With DFT (PBE), we obtain for tetragonal BaCaVO₄ (I4mm) a magnetic moment per atom of 0.12 μB/atom. Calculations on tetragonal ZrMoS₅ (I4mm) with DFT (r2SCAN) yield an average DOS within approximately ±0.2 eV of the Fermi level of 0.478 states/eV per atom. Calculations on δ-WN (P6̄m2) ((0001) plane strained biaxially by -2.25%) with DFT (PBEsol) yield an a-axis length of 2.783 Å, a c lattice constant of 2.929 Å, a density ρ of 16.72 g/cm3, a ⟨dNN⟩ of 2.174 Å, a minimum first-shell coordination distance d_min of W of 2.174 Å and a longest W bond length in the first coordination shell of 2.174 Å. In the lab, WN (hexagonal, WC type (Bh), P-6m2) shows a = 2.893, c = 2.826 Å (possibly oxygen-containing). In the lab, unstrained WN (hexagonal, P-6m2) shows a density of 15940 kg/m³. Calculations on orthorhombic FeCoPtNi (Pmmm) with LDA (VWN) yield a magnetic moment per atom of 1.36 μB/atom. In experiments on FeCoPtNi (alloy, Fm-3m), the saturation moment per atom is 1.452 μB (50 K, isothermal magnetization). With MACE-MPA-0 (machine-learned potential), we obtain for orthorhombic NiAuSn₈ (C222) an atomic volume of 24.7 Å^3/atom. With DFT (PBEsol), we obtain for tetragonal Co₂PdPtCu₄ (P4mm) (at p = 5 GPa) an average DOS within approximately ±0.2 eV of the Fermi level of 0.735 states/eV per atom, a degree of spin polarisation around EF of -49.25 % and a maximum site-projected spin moment of 1.782 μ_B. Calculations on an ultrathin sheet of Nb₂CS₂ (+2% uniaxial strain along the shortest lattice vector) with DFT (PBEsol) yield a work function Φ of 5.60 eV. Calculations on monoclinic Co₂Al₅ (C2/m) ((100) plane strained biaxially by +2.4%) with DFT-LDA yield an a-axis length of 11.43 Å, a unit cell dimension b of 2.734 Å, a c lattice constant of 6.375 Å, a density ρ of 4.434 g/cm3, a ⟨dNN⟩ of 2.473 Å and a minimum first-shell coordination distance d_min of Co of 2.456 Å. Experiment gives unstrained Co2Al5 (P63/mmc) a density of 4.329 g/cm³ (X-ray). Calculations on cubic MnAu (Pm3̄m) with DFT (PBEsol) (remark: not the ground state) yield a magnetic moment per atom of 2.02 μB/atom. With DFT (PBEsol), we obtain for monoclinic Sn₆SiC₅ (Cm) (at p = 2 GPa) an average DOS within approximately ±0.4 eV of the Fermi level of 0.279 states/eV per atom. With MACE-MPA-0 (machine-learned potential), we obtain for Mo4InS8 (F-43m) a G_Hill of 43.99 GPa, an isotropic Young's modulus in the Voigt–Reuss–Hill (VRH) scheme of 114.4 GPa, an elastic stiffness coefficient c11 of 145.1 GPa, an elastic stiffness coefficient c12 of 70.30 GPa, an elastic stiffness coefficient c44 of 49.05 GPa and a polycrystalline Poisson's ratio ν (Hill average) of 0.300. With DFT (PBE), we obtain for In3Al2As3Sb2 (R3m) an a-axis length of 4.380 Å, a c lattice constant of 53.80 Å, a density ρ of 4.830 g/cm3 and a ⟨dNN⟩ of 2.635 Å. Calculations on cubic Sr₂HfTiO₆ (Fm3̄m) ((001) plane strained biaxially by +1%) with PET-OMAD-S (machine-learned potential) yield an E_strained − E_unstrained of 2.879 meV per atom and a mean biaxial stress (tension positive) of 3.560 GPa. Calculations on monoclinic Hf₅C₃Al₂ (C2/m) (at p = 3 GPa) with DFT (r2SCAN) yield a calculated VBM–CBM gap of 0.00 eV. With PW91, we obtain for a sheet of GaSe (-1% uniaxial strain along a shortest lattice vector) an IP of 5.89 eV. Calculations on tetragonal NaAgSc₂Te₄ (P4/mmm) with DFT (r2SCAN) yield a lowest optical phonon frequency at Γ (imaginary shown as negative) of -38.77 cm^-1. With MACE-MPA-0 (machine-learned potential), we obtain for A-type La₂O₃ (under uniaxial strain of +1.5% in the [11̄00] direction, other dimensions fixed) a lowest optical phonon frequency at Γ (imaginary shown as negative) of 88.84 cm^-1. Calculations on trigonal Pb₂TiNbSe₆ (P3̄m1) with PET-OMAD-S (machine-learned potential) yield a lowest optical phonon frequency at Γ (imaginary shown as negative) of -88.50 cm^-1. Calculations on trigonal CrNiO₂ (P3m1) with SevenNet-0 (machine-learned potential) yield a lowest optical phonon frequency at Γ (imaginary shown as negative) of -71.88 cm^-1. With DFT (r2SCAN), we obtain for hexagonal ordered Zr₀.₅Ti₀.₅Ge (P6̄m2) (starting from the P3m1 structure) an atomic volume of 18.8 Å^3/atom. Calculations on sinoite (Si₂N₂O) with DFT (PBEsol) yield an electron band mass of 0.46 m_e. Calculations on PtIrSi (F-43m) (on the lattice of PtNiSi) with DFT (r2SCAN) yield an average DOS within approximately ±0.2 eV of the Fermi level of 0.623 states/eV per atom and an average Fermi velocity of 4.025 10⁵ m/s. With SevenNet-0 (machine-learned potential), we obtain for tetragonal PdNiIn (P4/nmm) a lowest optical phonon frequency at Γ (imaginary shown as negative) of 30.51 cm^-1. Calculations on B8 AlAs with DFT (PBE) yield an average DOS within approximately ±0.2 eV of the Fermi level of 0.198 states/eV per atom and an average Fermi velocity of 6.725 10⁵ m/s. With DFT (PBE), we obtain for tetragonal CuAlO₂ (P4mm) an average DOS within approximately ±0.2 eV of the Fermi level of 0.288 states/eV per atom and an average Fermi velocity of 1.671 10⁵ m/s. With MACE-MPA-0+D3(BJ) (machine-learned potential), we obtain for monoclinic WMo₃S₅Se₃ (Cm) (+2.4% biaxial strain parallel to (100), zero out-of-plane strain) an E_strained − E_unstrained of 18.21 meV per atom and a mean biaxial stress (tension positive) of 6.062 GPa. With DFT (PBEsol), we obtain for orthorhombic ordered NiGe₀.₅Si₀.₅ (Pmn2₁) ((010) plane strained biaxially by +2%) an atomic volume of 12.7 Å^3/atom. Calculations on wurtzite BP (P63mc) with DFT (r2SCAN) yield an electron band mass of 0.34 m_e. In the lab, BP (zincblende, F-43m) shows an electron mass of 0.67 m_e (300 K). With DFT (PBE), we obtain for NiRu (P4/mmm) an atomic volume of 12.4 Å^3/atom. With DFT (PBEsol), we obtain for monoclinic Zn₆WTeN₈ (Pm) a minimum first-shell coordination distance d_min of N of 1.870 Å and a longest N bond length in the first coordination shell of 2.058 Å. With DFT (PBEsol), we obtain for tetragonal Ba₂TiRuO₆ (P4/mmm) ((001) plane strained biaxially by -1.5%) (remark: doubtful) a magnetic moment per atom of 0.00 μB/atom. Calculations on rhombohedral ordered Zr₀.₅Ti₀.₅N (R3̄m) ((0001) plane strained biaxially by +1%) with PET-OMat-S (machine-learned potential) yield an atomic volume of 11.0 Å^3/atom.